Calculated properties

* thallium titanyl phosphate (Pna21): revPBE+D3 (remark: D3 may have made this false) formation enthalpy -2.28 eV atom⁻¹
* uranium diarsenide (P4/nmm): BEEF-vdW formation enthalpy -0.69 eV atom⁻¹; vs experimental value: formation enthalpy -251 kJ/mol (298 K)
* β-yttrium trifluoride: PBE0 formation enthalpy -4.34 eV atom⁻¹; vs experimental value: formation enthalpy -1720 kJ/mol (YF3 type)
* rock-salt cadmium(II) oxide: DFT (r2SCAN) formation enthalpy -1.25 eV atom⁻¹; vs experimental value: formation enthalpy -61 kcal/mol, or -1.32 eV/atom (NaCl structure)
* Ni3TeO6 (R3): vdW-DF2 formation enthalpy -1.02 eV atom⁻¹; vs experimental value: formation enthalpy -1265 kJ/mol, or -1.311 eV/atom (powder, 298 K, transpiration vapour pressure)
* Sc5Ga3 (P63/mcm): PBE+D3 formation enthalpy -0.55 eV atom⁻¹; vs experimental value: formation enthalpy -475 kJ/mol (give or take 0.021, by high-temperature direct synthesis calorimetry)
* HoAu2 (I4/mmm): PET-OMat (a learned potential that was trained on PBE), at its own relaxed structure and not DFT's formation enthalpy -0.90 eV atom⁻¹
* α-MoSi2 (I4/mmm): PET-OMATPES (a learned potential that was trained on r2SCAN), at its own relaxed structure and not DFT's formation enthalpy -0.46 eV atom⁻¹; vs experimental value: formation enthalpy -131.4 kJ/mol (298 K)
* pyrite-type NiS2 (Pa-3): B3LYP formation enthalpy -0.50 eV atom⁻¹; vs experimental value: formation enthalpy -140 kJ/mol, or -0.49 eV/atom (298 K)
* rock-salt ytterbium arsenide: revPBE+D3 formation enthalpy -1.19 eV atom⁻¹; vs experimental value: formation enthalpy -61.8 kcal/mol (NaCl structure)
* C40 niobium disilicide: PET-OMat (a learned potential that was trained on PBE), at its own relaxed structure and not DFT's formation enthalpy -0.54 eV atom⁻¹; vs experimental value: formation enthalpy -161 kJ/mol (give or take 0.017, at 298 K)
* defect stannite HgIn2Te4: rVV10 formation enthalpy -0.24 eV atom⁻¹
* CsHoZnTe3 (Cmcm): r2SCAN+D4 formation enthalpy -1.30 eV atom⁻¹
* monoclinic hafnia (P21/c): PET-OMATPES (a learned potential that was trained on r2SCAN), at its own relaxed structure and not DFT's formation enthalpy -3.87 eV atom⁻¹; vs experimental value: formation enthalpy -1117.6 kJ/mol (monoclinic, 298 K, combustion calorimetry)
* cerium tetraboride (P4/mbm): optB88-vdW formation enthalpy -0.62 eV atom⁻¹
* Fe2P-type dinickel phosphide: optB88-vdW formation enthalpy -0.43 eV atom⁻¹; vs experimental value: formation enthalpy -44 kcal/mol (298 K)
* β-NiGa: revPBE formation enthalpy -0.34 eV atom⁻¹; vs experimental value: formation enthalpy -89.7 kJ/mol (give or take 0.02, by high-temperature direct synthesis calorimetry)
* KCu4AsS4 (P21): revTPSS formation enthalpy -0.30 eV atom⁻¹
* stannite-type copper cadmium tin selenide: DFT (r2SCAN) formation enthalpy -0.45 eV atom⁻¹
* B2 HfRh: DFT (r2SCAN) formation enthalpy -0.90 eV atom⁻¹; vs experimental value: formation enthalpy -191.6 kJ/mol (experimental value quoted from Topor and Kleppa)
* Pb3Bi2S6 (Cmcm): revPBE+D3 formation enthalpy -0.54 eV atom⁻¹
* cesium triborate (P212121): MS2 formation enthalpy -2.47 eV atom⁻¹
* fluorite TbO2 (Fm-3m), 4f electrons in the valence: LDA+U formation enthalpy -3.13 eV atom⁻¹; vs experimental value: formation enthalpy -971.4 kJ/mol (powder, solution calorimetry on a series of terbium oxides)
* BaY2ZnO5 (Pnma): HSE06+D3 formation enthalpy -3.12 eV atom⁻¹